Calculated properties

Compound & Symmetry & Functional & Result & observed \\
\hline
Co$_{11}$TiSm(121) surface & No. 44 & r2SCAN meta-GGA & surface energy 2.24 J m⁻² & - \\
Sr3V2O8 & R-3 & r2SCAN meta-GGA & average volume per atom 14.1 Å³/atom & Sr3V2O8 (R-3m): volume 14.10 Å³/atom (diffraction) \\